Computed values

Formula & Symmetry & System & Theory & Remark & Result & expt. \\
\hline
tetragonal Zn2MnBa2As2O2 & I4/mmm & +1% biaxial strain in the (001) plane, other dimensions held & PET-OMat-S (machine-learned potential) & - & lowest optical phonon at the zone centre (negative if imaginary) 47.93 cm⁻¹ & - \\
tetragonal NbCa2O4 & I4/mmm & - & r2SCAN meta-GGA & - & formation energy -3.00 eV per atom & - \\
cubic Au7Pd & Fm-3m & - & MACE-MPA-0 (machine-learned potential) & - & formation energy -0.04 eV per atom & - \\
orthorhombic ordered GdP0.75Sb0.25 & Cmmm & - & HSE06 hybrid DFT & - & calculated band gap 0.00 eV & - \\
tetragonal Al2Ag2La & I4/mmm & +3% uniaxial strain along [110] & DFT (PBEsol) & - & volume 21.1 Å³ per atom & - \\
tetragonal Cu2AgAsTe4 & I-42m & -1.6% biaxial strain in the (001) plane & HSE06 hybrid DFT & doubtful & calculated smallest direct gap 0.221 eV & - \\
bromellite (beryllium oxide) & - & - & HSE06+BSE & - & binding energy of the lowest direct exciton 0.661 eV; energy of the lowest bright exciton 8.872 eV; refractive index at 589 nm with excitons 1.792 & exciton binding energy = 175 meV (wurtzite), refractive index = 1.724 (at 589 nm) \\
chalcopyrite copper gallium sulfide & - & -1.5% biaxial strain in the (001) plane & r2SCAN meta-GGA & - & volume 18.4 Å³ per atom & unstrained CuGaS2 (I-42d): volume = 18.75 Å³/atom (diffraction) \\
Al4InNPAs3 & Cm & - & r2SCAN meta-GGA & - & density 3.996 g/cm³; mean distance to the nearest neighbour 2.231 Å; lattice constant a 12.74 Å; lattice constant b 3.911 Å; lattice constant c 9.435 Å; β of the conventional cell 119.4 ° & - \\
rhombohedral Sn2In3GeSb3 & R3 & - & HSE06 hybrid DFT & - & volume 28.3 Å³ per atom & - \\
trigonal SnHf2S2Se4 & P3m1 & -1.5% biaxial strain in the (0001) plane & rVV10 & - & calculated smallest direct gap 1.115 eV & - \\
SrMoF6 & P312 & +1.6% biaxial strain in the (11-20) plane, other dimensions held & PET-OMat-S (machine-learned potential) & - & energy relative to the unstrained cell 1.948 meV/atom; mean in-plane stress, positive in tension 1.048 GPa & - \\